Within PBE+SOC, AlSb (F-43m, No. 216) (at 0.5 GPa) is found to have a calculated band gap of 1.04 eV. Measurements on AlSb (F-43m) at ambient pressure find a band gap of 1.63 eV (300 K, bulk).
BN (P-6m2, No. 187) (-1.5% biaxial strain in the (0001) plane) was studied in GW (G0W0@PBE), where its calculated band gap equals 6.07 eV. As measured, unstrained BN (P-6m2) has an optical gap of 6.04 eV (deep-UV cryogenic micro-photoluminescence of the exciton).